According to vdW-DF3-opt2, rhombohedral SbAs in #160 has a calculated band gap of 0.00 eV. In experiments on SbAs (R3m), the band gap is 0 eV (metallic, no gap).
At the vdW-DF2 level, KI in Fm-3m shows a bulk modulus of 13 GPa. When it is measured, the bulk modulus is 11.7 GPa.
At the vdW-DF2 level, C15 ZrV2 in Fd-3m shows a lattice constant a of 7.475 Å. Experiment gives it a = 7.445 Å (Cu2Mg type).
At the r²SCAN+D3 level, antiperovskite Ni₃MgC shows a lattice constant a of 3.765 Å. When it is measured, a = 3.811 Å (295 K, time-of-flight neutron powder diffraction).
At the AM05 level, NH₄Cl phase III shows a lattice constant a of 3.839 Å.
At the vdW-DF2 level, orthorhombic Sn₃HgCs₂S₈ in #19 shows a lattice constant a of 7.960 Å, a lattice constant b of 12.740 Å and a lattice constant c of 18.738 Å. Measurements on Sn3HgCs2S8 (P212121) find a = 7.667, b = 12.341, c = 17.901 Å (293 K, diffraction, on the paper's own axes).
At the B3LYP level, goslarite (ZnSO₄·7H₂O) shows a calculated least direct gap of 6.75 eV.
According to PBE+D3, spinel Cr₂CdO₄ in #227 has a volume of 11.4 Å³/atom. Experiment gives Cr2CdO4 (Fd-3m) a volume of 11.34 Å³/atom (diffraction).
At the PBEsol, harmonic, on the crystal relaxed again in that level, spinel Co₂ZnO₄ shows a highest phonon at Γ with LO-TO splitting of 698 cm⁻¹.
At the PBE level, α-GaAgO₂ in #166 shows an elastic constant C33 of 382 GPa, an elastic constant C44 of 17.3 GPa and an elastic constant C66 of 69.1 GPa.
According to SCAN, layered LiVO2 in R-3m has a spin moment of V of 1.42 μB.
According to BEEF-vdW, hexagonal Gd₅Si₃ in #193 has a formation energy of -0.65 eV/atom.
At the MS2 level, Th3P4-type La₃S₄ shows an elastic constant C33 of 115 GPa, an elastic constant C44 of 30.9 GPa and an elastic constant C66 of 30.9 GPa.
At the BLYP level, C54 TiSi₂ in #70 shows an elastic constant C33 of 326 GPa, an elastic constant C44 of 67.0 GPa and an elastic constant C66 of 89.5 GPa.
According to PBE0, orthorhombic MnLiPO₄ in #62 has a formation energy of -2.40 eV/atom.
At the vdW-DF2 level, hexagonal Pt₂B in #194 shows a volume of 14.3 Å³/atom.
At the PBE+D3 level, orthorhombic VCu₂RbS₄ in #40 shows a lattice constant a of 7.263 Å, a lattice constant b of 17.996 Å and a lattice constant c of 5.354 Å. Experimentally, VCu2RbS4 (Ama2) has a = 7.382, b = 18.187, c = 5.413 Å (293 K, diffraction, on the paper's own axes).
At the revPBE+D3 level, α-CsCl in Pm-3m shows an elastic constant C33 of 31.3 GPa, an elastic constant C44 of 5.9 GPa and an elastic constant C66 of 5.9 GPa. As measured, CsCl (Pm-3m) has a C44 of 8.04 GPa (CsCl type, single crystal, 298 K, adiabatic).
At the r2SCAN level, Cs2AgBiBr6 in Fm-3m shows a lattice constant a of 11.347 Å. When Cs2AgBiBr6 (Fm-3m) is measured, a = 11.27 Å (cubic double perovskite, single crystal, single-crystal X-ray diffraction).
According to r²SCAN0, cubic WAl₆Ca₄O₁₆ in #217 has a formation energy of -3.21 eV/atom.
At the PBEsol level, antifluorite PbMg₂ shows a bulk modulus of 39 GPa. Experimentally, PbMg2 (Fm-3m) has a bulk modulus of 38.6 GPa.
According to r2SCAN, NaCl-type CeN has a volume of 16.5 Å³/atom. In experiments on CeN (Fm-3m), the volume is 15.73 Å³/atom (diffraction).
According to B3LYP, alpha-FeP₄ has a formation energy of -0.22 eV/atom.
According to HSE06, orthorhombic SnS in #62 has a volume of 25.3 Å³/atom. Measurements on SnS (Pnma) find a volume of 24.19 Å³/atom (diffraction).
According to r2SCAN, full-Heusler InMnCu₂ has a lattice constant a of 6.171 Å. When it is measured, a = 6.217 Å (diffraction).
At the SCAN level, orthorhombic GaYBa₂Te₅ in #36 shows a volume of 36.2 Å³/atom. In experiments on GaYBa2Te5 (Cmc21), the volume is 34.73 Å³/atom (153 K, diffraction).
According to r2SCAN, orthorhombic Nb₆K₄O₁₇ in #33 has a cohesive energy of 6.15 eV per atom.
At the HSE06 level, orthorhombic CrAg₂O₄ shows a lattice constant a of 10.248 Å, a lattice constant b of 6.993 Å and a lattice constant c of 5.657 Å. Measurements on CrAg2O4 (Pnma) find a = 10.063, b = 7.029, c = 5.54 Å (diffraction, on the paper's own axes).
At the r2SCAN level, orthorhombic HgCs₂Se₂ in #55 shows a cohesive energy of 2.43 eV per atom.
According to PBE+D3, perovskite ScTbO₃ has a volume of 12.3 Å³/atom. In the lab, it shows a volume of 12.39 Å³/atom (diffraction).
At the HSE06 level, SbSeI in Pnma (on the r2SCAN+rVV10 structure) shows a calculated least direct gap of 2.05 eV.
According to evGW0, triclinic Cs₂In₂Te₆O₁₆ in #2 (on the r2SCAN structure) has a calculated band gap of 5.48 eV.